Cd7Pb (space group P4/mmm)
functional: DFT-r2SCAN
density ρ: 8.899 g/cc
mean NN distance: 3.128 Å
lattice parameter a: 4.525 Å
c-axis length: 9.061 Å
mean Pb-site bond distance (CN = 12): 3.267 Å

trirutile-type Li$_{2}$TiF$_{6}$, -1% uniaxial strain along [100]
functional: B3LYP
computed VBM–CBM gap: 6.82 eV

ZrPtSi (space group F$\bar{4}$3m)
functional: GW (G₀W₀@PBE)
computed VBM–CBM gap: 1.77 eV

CoAl$_{2}$O$_{4}$ (space group Fd$\bar{3}$m), +2.4% biaxial strain in the (001) plane
functional: DFT-PBEsol
density ρ: 4.359 g/cc
mean NN distance: 1.909 Å
minimum first-shell coordination distance d$_{min}$ of O: 1.900 Å
maximum first-shell O–neighbour separation r$_{max}$: 1.962 Å
strain perpendicular to the (001) plane: -2.690 %
expt.: unstrained CoAl2O4 (Fd-3m): density 4370 kg/m³ (291 K)

zinc blende Sn$_{0.5}$Ge$_{0.5}$, at 4 GPa
functional: MACE-MPA-0 (machine-learned potential)
bulk modulus B: 91 GPa

ordered Sc$_{0.5}$In$_{0.5}$N (space group R$\bar{3}$m)
functional: DFT-PBE
remark: without LO-TO splitting
highest Γ-point phonon frequency: 593 cm⁻¹

WTiO$_{4}$ (space group Cmmm)
functional: CHGNet 0.3.0 (machine-learned potential)
remark: doubtful: it relaxed to a cell whose proportions differ from the given one's by over 8%; without LO-TO splitting
highest Γ-point phonon frequency: 517 cm⁻¹

Sr$_{2}$GaTaO$_{6}$ (space group I4/m), -3% uniaxial strain along [001], other dimensions held
functional: DFT-PBEsol
mean NN distance: 2.072 Å
minimum first-shell coordination distance d$_{min}$ of O: 1.903 Å
maximum first-shell O–neighbour separation r$_{max}$: 1.979 Å

Lu$_{2}$F$_{3}$Cl$_{3}$ (space group P$\bar{6}$m2)
functional: PET-MAD-S 1.6 (machine-learned potential)
mean atomic volume: 16.2 Å^3/atom

WTe2, sheet
functional: DFT-PBEsol
ionization energy: 4.74 eV

SrPbTi2O6 (space group P4/mmm), +1.2% biaxial strain in the (001) plane
functional: DFT-HSE06
computed minimum direct band gap: 3.356 eV

ZrTe2, sheet
functional: PBE+SOC
workfunction: 4.80 eV

NaGdO$_{2}$ (space group I4$_{1}$/amd), +1% biaxial strain in the (001) plane
functional: DFT-PBE
lattice parameter a: 4.724 Å
c-axis length: 10.49 Å
density ρ: 6.019 g/cc
mean NN distance: 2.339 Å
minimum first-shell coordination distance d$_{min}$ of O: 2.326 Å
maximum first-shell O–neighbour separation r$_{max}$: 2.381 Å
expt.: unstrained NaGdO2 (I41/amd): a = 4.661, c = 10.519 Å (diffraction)

TiSnS4 (space group P3m1), -1% biaxial strain in the (0001) plane
functional: PBE+D3(BJ)
lattice parameter a: 3.494 Å
c-axis length: 11.54 Å
density ρ: 4.011 g/cc
mean NN distance: 2.488 Å
minimum first-shell coordination distance d$_{min}$ of Sn: 2.536 Å
maximum first-shell Sn–neighbour separation r$_{max}$: 2.538 Å

Ge$_{4}$S$_{2}$SeTe (space group Pmm2)
functional: DFT-PBE
harmonic mean of the directional hole effective masses: 0.116 m_e

MoReSe$_{4}$, 2D form, +1.6% uniaxial strain in its plane, at right angles to a shortest lattice vector, other dimensions held
functional: DFT-r2SCAN
density of states N(E) averaged over approximately E$_{F}$ ± 0.2 eV: 0.481 states/eV per atom